DFT (PBEsol) predicts that pyrite-type platinum diarsenide has a VRH Poisson's ratio of 0.254, a longitudinal sound velocity v_l (polycrystalline) of 5.112 km/s, a transverse wave speed c_T in a polycrystalline solid of 2.936 km/s and a Debye temperature derived from elastic moduli of 371.5 K. Measurements on it find a Debye temperature of 325 K (approximate).

DFT (PBE) predicts that rock-salt lithium bromide has a VRH Poisson's ratio of 0.241, a longitudinal sound velocity v_l (polycrystalline) of 3.723 km/s, a transverse wave speed c_T in a polycrystalline solid of 2.175 km/s and a Debye temperature derived from elastic moduli of 260.9 K. In the lab, it shows a Poisson's ratio of 0.256 (298 K, isotropic value quoted from compiled elastic data), a longitudinal speed of sound of 3.62 km/s (at 298 K), a transverse speed of sound of 2.072 km/s (NaCl structure, polycrystal, derived from elastic constants and density, VRH average) and a Debye temperature of 245 K.

DFT (PBEsol) predicts that cadmium telluride has a VRH Poisson's ratio of 0.349, a longitudinal sound velocity v_l (polycrystalline) of 3.210 km/s, a transverse wave speed c_T in a polycrystalline solid of 1.544 km/s and a Debye temperature derived from elastic moduli of 159.2 K. Experiment gives CdTe (F-43m) a Poisson's ratio of 0.4, a longitudinal speed of sound of 3.4 km/s (zincblende, 300 K), a transverse speed of sound of 1.7 km/s (zincblende, 300 K) and a Debye temperature of 160 K (cubic).

DFT (PBEsol) gives cubic perovskite potassium magnesium chloride a VRH Poisson's ratio of 0.259, a longitudinal sound velocity v_l (polycrystalline) of 5.148 km/s, a transverse wave speed c_T in a polycrystalline solid of 2.936 km/s and a Debye temperature derived from elastic moduli of 336.3 K.

DFT-LDA gives B1 lead(II) sulfide a VRH Poisson's ratio of 0.272, a longitudinal sound velocity v_l (polycrystalline) of 3.750 km/s, a transverse wave speed c_T in a polycrystalline solid of 2.099 km/s and a Debye temperature derived from elastic moduli of 238.2 K. In the lab, it shows a Poisson's ratio of 0.27 (cubic, polycrystal, 293 K), a longitudinal speed of sound of 3.77 km/s (galena, mean value for mineral), a transverse speed of sound of 1900 m/s, or 1.9 km/s (300 K, ultrasonic pulse-echo) and a Debye temperature of 227 K (200 K, calorimetric).

DFT (PBE) predicts that lithium fluoride has a VRH Poisson's ratio of 0.218, a longitudinal sound velocity v_l (polycrystalline) of 7.111 km/s, a transverse wave speed c_T in a polycrystalline solid of 4.270 km/s and a Debye temperature derived from elastic moduli of 691.9 K. In the lab, LiF (Fm-3m) shows a Poisson's ratio of 0.225, a longitudinal speed of sound of 7.15 km/s (rock salt, polycrystal), a transverse speed of sound of 4.305 km/s (NaCl structure, polycrystal, derived from elastic constants and density, VRH average) and a Debye temperature of 740 K (value at 0 K).

PET-OMAD-S (machine-learned potential) gives rock-salt yttrium monoselenide (space group Fm3̄m, No. 225) a VRH Poisson's ratio of 0.358.

DFT-LDA predicts that lithium hydride (space group Fm3̄m, No. 225) has a VRH Poisson's ratio of 0.070, a longitudinal sound velocity v_l (polycrystalline) of 10.96 km/s, a transverse wave speed c_T in a polycrystalline solid of 7.454 km/s and a Debye temperature derived from elastic moduli of 1238 K. As measured, it has a Poisson's ratio of 0.106 (isotropic average of measured elastic constants), a longitudinal speed of sound of 10.05 km/s (polycrystal, 298 K, 7Li isotope, ultrasound), a transverse speed of sound of 6.7 km/s (polycrystal, 298 K, 7Li isotope, shock waves) and a Debye temperature of 1190 K (calorimetric, 7Li isotope, low-temperature value).